With r2SCAN, we obtain for La6AuIn2 (space group P-62m, hexagonal) a total magnetic moment per atom of 0.1 μB per atom. Calculations on Ti2MnFeIr2Ga2 (space group P-4m2, tetragonal) with r2SCAN yield a total magnetic moment per atom of 0.4 μB per atom. Calculations on Rb6AgF12 (space group R-3) with r2SCAN yield a total magnetic moment per atom of 0.1 μB per atom. With r2SCAN, we obtain for VMo3Rh6 (space group P21/m, monoclinic) a total magnetic moment per atom of 0.1 μB per atom. With r2SCAN, we obtain for La5Sn2Ge2 (space group Cmce) a total magnetic moment per atom of 0.1 μB per atom. Calculations on CsCeCoSe3 (space group Cmcm) with r2SCAN+rVV10 yield a total magnetic moment per atom of 0.0 μB per atom. With r2SCAN, we obtain for NiHf2S4 (space group C2/m) a total magnetic moment per atom of 0.0 μB per atom. Calculations on La6SnGe2 (space group Immm, orthorhombic) with r2SCAN yield a total magnetic moment per atom of 0.3 μB per atom. Calculations on LiCeI4 (space group P2/m, monoclinic) with r2SCAN+rVV10 yield a total magnetic moment per atom of 0.2 μB per atom. Calculations on LaMnSi2 (space group P21/m, monoclinic) with r2SCAN yield a total magnetic moment per atom of 0.0 μB per atom. In the lab, LaMnSi2 (Cmcm) shows a saturation moment per atom of 0.45 μB (powder, 4.2 K, magnetisation extrapolated to infinite field). With r2SCAN+rVV10, we obtain for CuTc2O8 (space group P-1, triclinic) a total magnetic moment per atom of 0.0 μB per atom. With r2SCAN, we obtain for La2FeRuSi4 (space group Amm2, orthorhombic) a total magnetic moment per atom of 0.0 μB per atom. Calculations on Rb3LiPu2O6 (space group C2/m, monoclinic) with r2SCAN yield a total magnetic moment per atom of 0.7 μB per atom. With r2SCAN, we obtain for Ce2S3F (space group Ibam, orthorhombic) a total magnetic moment per atom of 0.2 μB per atom. With r2SCAN, we obtain for Na2CuPd2O6 (space group C2/m, monoclinic) a total magnetic moment per atom of 0.0 μB per atom. Calculations on Cr2O2ClF (space group Pmm2, orthorhombic) with r2SCAN+U+rVV10 yield a total magnetic moment per atom of 1.0 μB per atom. Calculations on Tl3Bi2CrTe6 (space group C2/m, monoclinic) with r2SCAN+rVV10 yield a total magnetic moment per atom of 0.3 μB per atom. With r2SCAN+rVV10, we obtain for AgRe2O8 (space group P-1, triclinic) a total magnetic moment per atom of 0.1 μB per atom. Calculations on NaAgNpCl6 (space group P-31c, trigonal) with r2SCAN+U yield a total magnetic moment per atom of 0.3 μB per atom. With r2SCAN, we obtain for ScHf3Fe8 (space group R3m) a total magnetic moment per atom of 1.2 μB per atom. Calculations on Yb3TlN (space group Pm-3m, cubic) with r2SCAN yield a total magnetic moment per atom of 0.3 μB per atom. Calculations on TaNb2Te4Se2 (space group P3m1, trigonal) with r2SCAN+rVV10 yield a total magnetic moment per atom of 0.0 μB per atom. Calculations on NbW2Fe9 (space group R-3m, rhombohedral) with r2SCAN yield a total magnetic moment per atom of 1.7 μB per atom. Calculations on NpSnF6 (space group Fm-3m, cubic) with r2SCAN yield a total magnetic moment per atom of 0.0 μB per atom.